Simulation summary

Within PET-MAD-S 1.6 (machine-learned potential), Rb₂AgBiCl₆ (P4/mmm) is found to have a volume of 32.0 Å³/atom.

Within PET-OMAD-S (machine-learned potential), TaNbCN (Amm2) (initial symmetry Pm) is found to have a volume of 10.8 Å³/atom.

Within r²SCAN, SnSi3C4 (Amm2) is found to have a volume of 11.7 Å³/atom.

SiGe (Ama2) (+2% uniaxial strain along [010]) was studied in Tersoff (force field), where its volume equals 21.5 Å³/atom.

Ca5Ge3H (I4/mcm) was studied in PET-OMat-S (machine-learned potential), where its volume equals 24.4 Å³/atom.

Within BLYP, CaF2 (Fm-3m) is found to have a volume of 14.4 Å³/atom. In the lab, it shows a volume of 13.58 Å³/atom (diffraction).

La₄Zr₃O₁₂ (R3̄) ((101̄0) plane strained biaxially by -1.6%) was studied in GGA-PBE, where its volume equals 13.8 Å³/atom.

Within GGA-PBEsol, GeAlAsSe (P4/mmm) is found to have a volume of 19.5 Å³/atom.

HgCdSTe (P3m1) was studied in PBE+D4, where its volume equals 30.2 Å³/atom.

TiTa3Co8 (P3m1) was studied in LDA, where its volume equals 11.8 Å³/atom.

BN (Fmm2) was studied in GFN1-xTB (tight binding), where its volume equals 9.3 Å³/atom. In the lab, BN (F-43m) shows a volume of 5.91 Å³/atom (diffraction).

AlSb (-0.8% axial strain in the [110] direction) was studied in PET-MAD-S 1.6 (machine-learned potential), where its volume equals 29.5 Å³/atom. Experimentally, unstrained AlSb (F-43m) has a volume of 28.86 Å³/atom (diffraction).

BaSrRu₂O₆ (Amm2) (+2% axial strain in the [100] direction) was studied in MACE-MPA-0 (machine-learned potential), where its volume equals 13.3 Å³/atom.

Within SevenNet-0 (machine-learned potential), ZrHf5N6 (C2/m) is found to have a volume of 11.8 Å³/atom.

AgSbO₃ (Pm3̄m) was studied in GGA-PBEsol, where its volume equals 12.2 Å³/atom. Measurements on AgSbO3 (Fd-3m) find a volume of 13.44 Å³/atom (298 K, diffraction).

Ta2NbWO8 (Imm2) was studied in GGA-PBEsol, where its volume equals 11.5 Å³/atom.

CPb₂O₆ (C2) was studied in GGA-PBEsol, where its volume equals 11.6 Å³/atom.

LaNiSi₂ (Cmcm) was studied in GGA-PBE, where its volume equals 18.1 Å³/atom.

rock salt SnS (Fm3̄m) ((001) plane strained biaxially by -1%) was studied in SevenNet-l3i5 (machine-learned potential), where its volume equals 24.6 Å³/atom. Measurements on unstrained SnS (Fm-3m) find a volume of 24.39 Å³/atom (diffraction).

Zn₅Si (R32) was studied in GGA-PBE, where its volume equals 16.4 Å³/atom.

Within MACE-MPA-0 (machine-learned potential), GaAl2N3 (Cmc21) (-1.6% biaxial strain in the (001) plane) is found to have a volume of 10.7 Å³/atom.

Fe₇Ge₄ (P6̄m2) ((112̄0) plane strained biaxially by +1%) was studied in CHGNet 0.3.0 (machine-learned potential), where its volume equals 12.9 Å³/atom.

Within MACE-MPA-0 (machine-learned potential), rock salt HgO (Fm3̄m) is found to have a volume of 15.0 Å³/atom. As measured, HgO (Imm2) has a volume of 16.13 Å³/atom (diffraction).

CsRbZrF₆ (P3m1) was studied in PET-MAD-S 1.6 (machine-learned potential), where its volume equals 18.5 Å³/atom.

WMo₃N₂ (Cm) was studied in PET-OMAD-S (machine-learned potential), where its volume equals 11.9 Å³/atom.

Within MACE-MPA-0 (machine-learned potential), PtNi₃GeSi₃ (Pm) (-1.2% axial strain in the [010] direction) is found to have a volume of 13.3 Å³/atom.

HfZr₅Ti₄Si₆ (Amm2) ((001) plane strained biaxially by +2%) was studied in PET-OMAD-S (machine-learned potential), where its volume equals 17.5 Å³/atom.

PtCoNi2Ge2Si2 (Pm) (-1% biaxial strain in the (010) plane) was studied in GGA-PBE, where its volume equals 13.6 Å³/atom.

WMo₃S₅Se₃ (Pm) (+2% axial strain in the [010] direction) was studied in PBE+D3(BJ), where its volume equals 18.5 Å³/atom.

GeSi₂O₆ (C222) was studied in PET-OMAD-S+D3(BJ) (machine-learned potential), where its volume equals 14.5 Å³/atom.

Ba₃Pb₂O₇ (I4/mmm) was studied in AM05, where its volume equals 17.3 Å³/atom.

Pb₃C₂Ge (P3m1) was studied in GGA-PBEsol, where its volume equals 22.3 Å³/atom.